With HSE, we obtain for CuNiO2 (Pmmm) (-1% uniaxial strain along [010]) a calculated VBM–CBM gap of 0.00 eV. As measured, CuNiO2 (phase not stated) has a band gap of 2.4 eV (sol-gel film, grain size 115 nm). Calculations on Mg2YPO6 (R3) with DD-r2SCANH yield a calculated VBM–CBM gap of 8.12 eV. With r²SCAN, we obtain for LaNiO₃ (R-3c) ((0001) plane strained biaxially by -1.5%) a calculated VBM–CBM gap of 0.00 eV. Experimentally, unstrained LaNiO3 (R-3c) has a band gap of 0 eV (a metal, no gap). With r²SCAN, we obtain for Y₄H₁₁F (Cm) a calculated VBM–CBM gap of 0.54 eV. Calculations on CsRbH₂Cl₄ (I422) (pressure: 1.5 GPa) with HSE yield a calculated VBM–CBM gap of 6.90 eV. Calculations on C9H5N (P-1) with HISS yield a calculated VBM–CBM gap of 4.19 eV. With HSE, we obtain for Ti₂Pt₃Ni₃ (Pmmm) (uniaxial strain ∥ [010]: +1%) a calculated VBM–CBM gap of 0.00 eV. With r²SCAN, we obtain for NaB₆C (Amm2) ((001) plane strained biaxially by +3%) a calculated VBM–CBM gap of 1.58 eV.